First-principles data

Task: estimate the SevenNet-l3i5 (machine-learned potential) result for CaSiSeO6 in P312.
Answer: ΔE_f -1.92 eV/atom

Task: estimate the rev-vdW-DF2 result for RuCoNiCu2Al5 in Amm2 (-3.6% uniaxial strain along [001]).
Answer: DOS within ~0.2 eV of E_F 0.287 states/eV per atom and largest local spin magnetic moment μ_spin 0.000 μ_B

Q: What does SOGGA11-X give for stannite Cu2CdSiTe4 (-1.5% biaxial strain in the (100) plane)?
A: The calculated smallest valence-to-conduction band gap at the same k-point is 2.917 eV.

Task: estimate the r2SCAN+rVV10 result for Ta2MnS2Se4 in P3m1 (spins alternating (10-10) planes).
Answer: DOS within ~0.4 eV of E_F 0.458 states/eV per atom and largest local spin magnetic moment μ_spin 3.269 μ_B

Q: What does DFT (r2SCAN) give for PbHgZn2Te4 in P3m1?
A: The directionally averaged hole effective mass (harmonic mean) is 0.514 mₑ and the median optical transition energy is 3.829 eV.

Q: What does DFT (r2SCAN) give for WRu2Zn in P4/mmm?
A: The incompressibility is 249 GPa.

Task: estimate the rVV10 result for C14N2H6SeS in P1 (at 1.5 GPa).
Answer: minimum optical phonon frequency ω_min at the Γ point (imaginary modes negative) 55.81 cm^-1

Q: What does hybrid DFT (HSE06) give for PbHgSe2 in P4/mmm (on the lattice of PbHgTe2)?
A: The calculated electronic band gap is 0.00 eV.

Q: What does hybrid DFT (HSE06) give for lead tetroxide in Pbam (at 3 GPa)?
A: The calculated electronic band gap is 1.86 eV.
In experiments on Pb3O4 (P42/mbc), the band gap is 2.1 eV (n-type).

Task: estimate the PET-MAD-S 1.6 (machine-learned potential) result for Hf2NbC2N in Imm2.
Answer: minimum optical phonon frequency ω_min at the Γ point (imaginary modes negative) 124.4 cm^-1

Task: estimate the RS-DDH result for Ag2BiSbO4 in C2 (on the lattice of K2BiSbO4).
Answer: calculated electronic band gap 2.60 eV

Q: What does DFT (r2SCAN) give for gahnite (zinc aluminate) (+0.5% uniaxial strain along [110]) (remark: doubtful)?
A: The directionally averaged hole effective mass (harmonic mean) is 0.937 mₑ.

Q: What does revTPSS give for FeAlSi2 in Cmcm (remark: doubtful: it includes the strain energy of another functional's geometry)?
A: The ΔE_f is -0.40 eV/atom.

Q: What does DFT-PBEsol give for Ba2CoZnO2S2 in P3m1 (+3.6% biaxial strain in the (0001) plane)?
A: The directionally averaged hole effective mass (harmonic mean) is 1.699 mₑ, the largest local spin magnetic moment μ_spin is 2.329 μ_B, the E_strain is 16.79 meV atom⁻¹ and the mean biaxial stress (tension positive) is 3.663 GPa.

Q: What does DFT (r2SCAN) give for Mn3FeNi4 in I4/mmm (remark: doubtful: it includes the strain energy of another functional's geometry)?
A: The ΔE_f is -0.19 eV/atom.

Q: What does DFT (r2SCAN) give for Ba2LaNbO6 in C2/m?
A: The volume per atom is 16.2 Å³/atom.
In experiments on Ba2LaNbO6 (C2/m), the volume is 15.61 Å³/atom (300 K, diffraction).